Computed values

matlockite-type BaFCl (P4/nmm), (100) surface, 8.7 Å film by PBE0@PBE → E$_{vac}$ − E$_{CBM}$ 0.69 eV
O$_{4}$SiSn, (100)-oriented film, slab thickness of about 9 Å, surface indexed in the ordered cell by GGA-PBEsol → E$_{vac}$ − E$_{CBM}$ 5.60 eV
WZ gallium monoarsenide (11$\bar{2}$0), 6.0 Å thin film by GGA-PBEsol → E$_{vac}$ − E$_{CBM}$ 4.52 eV [observed: GaAs (cubic, F-43m): electron affinity 4.07 eV]
Mo$_{2}$S$_{3}$Te (#8), 2D form, 1-layer by r²SCAN+rVV10 (remark: doubtful) → E$_{vac}$ − E$_{CBM}$ 3.59 eV
HfO2 (P42/nmc), (100) surface, 7.2 Å film by HSE06@PBE → E$_{vac}$ − E$_{CBM}$ 1.54 eV [observed: HfO2 (phase not stated): electron affinity 2.5 eV]
rhombohedral tungsten(IV) sulfide, 2D form, 2 monolayers by HSE06@PBE (remark: doubtful) → E$_{vac}$ − E$_{CBM}$ 3.51 eV
MgO$_{5}$Zn$_{4}$ (100) (#12), 4.3 Å thin film by LDA → E$_{vac}$ − E$_{CBM}$ 5.15 eV [observed: Zn0.8Mg0.2O (P63mc): electron affinity 3.7 eV (film, UPS and UV-vis Tauc gap)]
B2CSe (R3m), sheet, 2 layers by HSE06@PBE (remark: doubtful) → E$_{vac}$ − E$_{CBM}$ 3.21 eV
Hf3TiS8 (P2/m), sheet, 2 layers by r²SCAN+D3(BJ) → E$_{vac}$ − E$_{CBM}$ 5.50 eV
Al$_{2}$PSb (11$\bar{2}$0) (#160), 4.1 Å thin film by GGA-PBEsol → E$_{vac}$ − E$_{CBM}$ 3.77 eV
HfSSe (#8), 2D form, 2 monolayers by r²SCAN → E$_{vac}$ − E$_{CBM}$ 5.06 eV
CdMg$_{2}$S$_{4}$Zn (11$\bar{2}$0) (#156), 10.1 Å thin film by RPBE → E$_{vac}$ − E$_{CBM}$ 3.19 eV
monoclinic ClKO$_{3}$ (010) (#11), 11.2 Å thin film by HSE06@PBE → E$_{vac}$ − E$_{CBM}$ 0.90 eV
rocksalt silver monochloride (001), 11.2 Å thin film by GGA-PBEsol → E$_{vac}$ − E$_{CBM}$ 4.67 eV [observed: AgCl (Fm-3m): electron affinity 3 eV]
SSeZr (#186), 2D form, 4 monolayers by GGA-PBE (remark: doubtful) → E$_{vac}$ − E$_{CBM}$ 5.68 eV
titanium(IV) oxide (TiO$_{2}$), (110)-oriented film, with a thickness of about 10 Å by GGA-PBEsol → E$_{vac}$ − E$_{CBM}$ 5.98 eV
Janus SSeSn (#156), 2D form, 5 monolayers by PBE+D3(BJ) (remark: doubtful) → E$_{vac}$ − E$_{CBM}$ 5.02 eV
Mo$_{3}$Se$_{5}$Te (#8), 2D form, 1-layer by r²SCAN (remark: doubtful) → E$_{vac}$ − E$_{CBM}$ 3.75 eV
high-temperature clinoenstatite (magnesium metasilicate) (#15), (001)-oriented surface, 4.9 Å thin film by HSE06@PBE → E$_{vac}$ − E$_{CBM}$ 2.03 eV
GeSiSn$_{2}$ (11$\bar{2}$0) (#160), d$_{slab}$ = 6.4 Å, hydrogen termination by GGA-PBE → E$_{vac}$ − E$_{CBM}$ 3.47 eV
MgSnSSe (R3m), (11-20) surface, 7.8 Å film by HSEsol → E$_{vac}$ − E$_{CBM}$ 3.20 eV
barium zinc fluoride (BaZnF$_{4}$) (#36), (110)-oriented surface, 12.1 Å thin film by RPBE → E$_{vac}$ − E$_{CBM}$ 0.61 eV
GeSb$_{2}$Se$_{2}$Te$_{2}$ (#160), 2D form, 1-layer by LDA (remark: doubtful) → E$_{vac}$ − E$_{CBM}$ 4.42 eV
sinoite (disilicon dinitride oxide), (110)-oriented surface, 9.4 Å thin film by PBE0@PBE → E$_{vac}$ − E$_{CBM}$ 2.17 eV
cassiterite (tin(IV) oxide), (001)-oriented surface, 8.1 Å thin film by revPBE+D3(BJ) → E$_{vac}$ − E$_{CBM}$ 6.07 eV [observed: SnO2 (P42/mnm): electron affinity 4.8 eV]
open-framework elemental silicon (Si24), (001)-oriented surface, d$_{slab}$ = 12.7 Å, hydrogen termination by r²SCAN → E$_{vac}$ − E$_{CBM}$ 3.75 eV
Ga$_{2}$PSb (11$\bar{2}$0) (#156), 6.2 Å thin film by GGA-PBEsol → E$_{vac}$ − E$_{CBM}$ 4.58 eV
Ga3Al2Sb5 (R3m), (11-20) surface, 6.6 Å film by GGA-PBE → E$_{vac}$ − E$_{CBM}$ 4.61 eV
Zn2SSe (P63mc), (10-10) surface, 10.3 Å film by PBE+D3 → E$_{vac}$ − E$_{CBM}$ 4.21 eV
rutile germanium(IV) oxide (001), 8.7 Å thin film by HSE06@PBE → E$_{vac}$ − E$_{CBM}$ 6.42 eV
PbSnSTe (R3m), (11-20) surface, 4.4 Å film by GGA-PBE → E$_{vac}$ − E$_{CBM}$ 3.45 eV
rutile-type CaBr2 (P42/mnm), (001) surface, 4.4 Å film by GGA-PBEsol → E$_{vac}$ − E$_{CBM}$ 2.05 eV